Simulation summary

CsCl-type TbBi | r2SCAN+rVV10 | volume 29 Å³ per atom [experiment: TbBi (Fm-3m): volume = 30.96 Å³/atom (diffraction)]
Cu<sub>2</sub>SnTeSe<sub>2</sub> (space group Imm2, No. 44) | r2SCAN | volume 25 Å³ per atom
La<sub>3</sub>PTe<sub>2</sub> (space group C2/m, No. 12) | r2SCAN | volume 32 Å³ per atom
wurtzite-stannite Cu<sub>2</sub>ZnSiSe<sub>4</sub> | r2SCAN+rVV10 | volume 21 Å³ per atom
AsSe<sub>2</sub> (space group C2, No. 5) | r2SCAN+D4 | volume 27 Å³ per atom
NaMnCl<sub>3</sub> (space group R-3, No. 148) | r2SCAN+U+rVV10 | volume 23 Å³ per atom [experiment: volume = 23.36 Å³/atom (diffraction)]
Sb4AsTe7 (space group P-3m1) | rev-vdW-DF2 | volume 32 Å³ per atom
La<sub>2</sub>Mg<sub>2</sub>Al<sub>15</sub> (space group R-3m, No. 166) | r2SCAN | volume 19 Å³ per atom
NaCl-type LaS | r2SCAN | volume 26 Å³ per atom [experiment: volume = 25.08 Å³/atom (diffraction)]
Cu<sub>2</sub>ZnGeSeS<sub>3</sub> (space group Cm, No. 8) | HSE06 | volume 20 Å³ per atom
LiVF<sub>3</sub> (space group R3c, No. 161) | r2SCAN+U | volume 11 Å³ per atom
Ca2Zr7O16 (space group R-3) | r2SCAN | volume 12 Å³ per atom
MgBe2N2 (space group P-3m1) | r2SCAN+rVV10 | volume 8 Å³ per atom [experiment: volume = 7.70 Å³/atom (diffraction)]
LuCu<sub>4</sub>Al<sub>8</sub> (space group I4/mmm, No. 139) | r2SCAN | volume 15 Å³ per atom
Y<sub>2</sub>Pt<sub>3</sub>Cu (space group P6<sub>3</sub>/mmc, No. 194) | r2SCAN | volume 18 Å³ per atom
BaMg<sub>2</sub>Ge<sub>2</sub> (space group I4/mmm, No. 139) | r2SCAN | volume 25 Å³ per atom [experiment: volume = 24.71 Å³/atom (diffraction)]
Y<sub>2</sub>HfO<sub>5</sub> (space group Cmcm, No. 63) | HSE06 | volume 15 Å³ per atom
CsV<sub>2</sub>I<sub>6</sub> (space group P-31m, No. 162) | r2SCAN | volume 45 Å³ per atom
MgSb<sub>2</sub> (space group I4<sub>1</sub>22, No. 98) | r2SCAN | volume 31 Å³ per atom
Sc6Ni2Si (space group P-62m) | r2SCAN | volume 19 Å³ per atom
(CH<sub>7</sub>N<sub>4</sub>)<sub>2</sub>(C<sub>3</sub>H<sub>2</sub>N<sub>8</sub>) (space group P2<sub>1</sub>, No. 4) | r2SCAN | volume 9 Å³ per atom [experiment: volume = 8.89 Å³/atom (153 K, diffraction)]
Ca<sub>2</sub>Pt<sub>2</sub>Ag (space group Immm, No. 71) | r2SCAN | volume 22 Å³ per atom
CdBeSi<sub>2</sub>N<sub>4</sub> (space group I-4, No. 82) | r2SCAN | volume 10 Å³ per atom
Ni<sub>7</sub>SbAs<sub>2</sub> (space group I4/mmm, No. 139) | r2SCAN | volume 13 Å³ per atom